Computed values

According to PBEsol, BVSe4 (#65) (at p = 15 GPa) has an electronic density of states near the Fermi level (within about 0.2 eV) of 0.482 states/eV per atom, a near-EF spin polarization of 27.19 % and a highest spin moment of any atom of 0.380 μB.

According to PBE, HfZr2VN4 (Pmm2) (+1.2% uniaxial strain along [010]) has a total magnetic moment per atom of 0.2 μ_B/atom.

According to MACE-MPA-0 (machine-learned potential), GePb4 (#166) has a bulk modulus K of 29 GPa.

At the revPBE level, WHf3C4 (#221) shows a calculated band-gap energy of 0.0 eV.

According to SCAN, Bi3SbS6 (#160) has a calculated smallest direct gap of 0.573 eV.

According to PBE, MnZn4Se5 (R3m) has an effective mass of electrons of 0.08 m₀.

At the PBE level, HfAl2PbO6 (#44) (-3% isotropic strain within the (010) plane) shows a calculated band-gap energy of 3.0 eV.

According to HSE06@PBE, tetragonal WO3 (#129) has a calculated smallest direct gap of 2.191 eV. In experiments on WO3 (P21/c), the smallest direct gap is 3.5 eV (direct optical gap, photoelectrochemical).

At the SevenNet-0 (machine-learned potential) level, IrPtAl2 (P4/mmm) (+3% biaxial strain in the (001) plane) shows a softest optical mode frequency at q = 0 (negative if unstable) of -47.89 cm^-1.

According to PBEsol, α-cristobalite SiO2 has an enthalpy of formation of -2.8 eV atom⁻¹. Experiment gives SiO2 (P41212) a formation enthalpy of -908.35 kJ/mol (low cristobalite, 298.15 K).

At the SevenNet-0+D3(BJ) (machine-learned potential) level, γ-GaSe (-1.6% isotropic strain within the (0001) plane) shows an average volume per atom of 24 Å^3/atom. Experiment gives unstrained GaSe (P63/mmc) a volume of 24.24 Å³/atom (diffraction).

According to r2SCAN+rVV10, γ-Ni has a total magnetic moment per atom of 0.7 μ_B/atom. As measured, it has a saturation moment per atom of 0.6 μB (bulk).